Sb2AsS2 (C2/m)
functional: G0W0 with spin-orbit coupling
calculated VBM–CBM gap: 0.62 eV

Sr3Co2O6 (R-3c, No. 167)
functional: HSE06
calculated VBM–CBM gap: 2.74 eV

D023 hafnium trialuminide (I4/mmm, No. 139)
functional: r2SCAN
calculated VBM–CBM gap: 0.00 eV
observed: band gap 0 eV (metallic, no gap)

AlSiCN (Pmn21)
functional: HSE06
calculated VBM–CBM gap: 4.02 eV

Sr4CaCl10 (I4/m)
functional: HSE06
calculated VBM–CBM gap: 6.63 eV

ScInTe3 (R3m, No. 160)
functional: HSE06
calculated VBM–CBM gap: 1.24 eV

TiGeF6 (Fm-3m)
functional: HSE06
calculated VBM–CBM gap: 4.10 eV

Sm3FeAlS7 (P63)
functional: HSE06
remark: 4f levels left out
calculated VBM–CBM gap: 2.50 eV

Cd4TeSeS2 (I-4, No. 82)
functional: HSE06
calculated VBM–CBM gap: 1.68 eV

chalcopyrite CuBSe2
functional: an optimally tuned hybrid with spin-orbit coupling
calculated VBM–CBM gap: 2.51 eV

InSiTe3 (P-31m, No. 162), start: r²SCAN
functional: GW (G0W0@r²SCAN)
calculated VBM–CBM gap: 0.86 eV

NaCdVO4 (Cmcm, No. 63)
functional: HSE06
calculated VBM–CBM gap: 4.70 eV

Rb2LiScF6 (Fm-3m, No. 225)
functional: QSGW
calculated VBM–CBM gap: 14.43 eV

BaNb2O3(AsO4)2 (R-3m, No. 166)
functional: r2SCAN
calculated VBM–CBM gap: 2.58 eV

Mg3Se2S (Cc, No. 9)
functional: r²SCAN+rVV10
calculated VBM–CBM gap: 3.48 eV

CuCrTeO6 (P4_2nm, No. 102)
functional: HSE06
calculated VBM–CBM gap: 0.92 eV

α-strontium carbodiimide (Pnma, No. 62)
functional: HSE06
calculated VBM–CBM gap: 4.84 eV

Er5Ge3N (P6_3/mcm, No. 193)
functional: HSE06
remark: 4f levels left out
calculated VBM–CBM gap: 0.00 eV

MgCdSe2 (P-4m2, No. 115)
functional: an optimally tuned hybrid with spin-orbit coupling
calculated VBM–CBM gap: 3.12 eV

NaGdTi2O6 (Pmn2_1, No. 31)
functional: HSE06
calculated VBM–CBM gap: 4.03 eV

beta-TaRu
functional: r2SCAN
calculated VBM–CBM gap: 0.00 eV

Na2MnSn3O8 (R3m)
functional: HSE06
calculated VBM–CBM gap: 2.52 eV

Na6Cu9(PO4)8 (P-1, No. 2)
functional: r²SCAN+U
calculated VBM–CBM gap: 1.92 eV

Nb2Pt3 (Immm)
functional: r2SCAN
calculated VBM–CBM gap: 0.00 eV

K4BaNb5O15 (C2/m, No. 12)
functional: r2SCAN
calculated VBM–CBM gap: 0.00 eV

tetragonal NaTaO3 (P4/mbm)
functional: r2SCAN
calculated VBM–CBM gap: 2.82 eV
observed: NaTaO3 (perovskite): band gap 4.0 eV (approximate value)

BaLa2S4 (I-42d, No. 122)
functional: G0W0 with spin-orbit coupling
calculated VBM–CBM gap: 3.50 eV

BaTa6O16 (Amm2, No. 38)
functional: r2SCAN
calculated VBM–CBM gap: 2.73 eV

Cu2TeS (P-4m2)
functional: HSE06
calculated VBM–CBM gap: 0.00 eV

Sr2Ca2Sb2O (I4/mmm, No. 139)
functional: HSE06
calculated VBM–CBM gap: 1.45 eV

BaAl4Se7 (Pc, No. 7)
functional: HSE06
calculated VBM–CBM gap: 3.40 eV

Zn3Ga2Te6 (C2, No. 5)
functional: r2SCAN
calculated VBM–CBM gap: 1.11 eV
observed: Zn3Ga2Te6 (alloy, F-43m): band gap 1.53 eV (300 K, handbook value)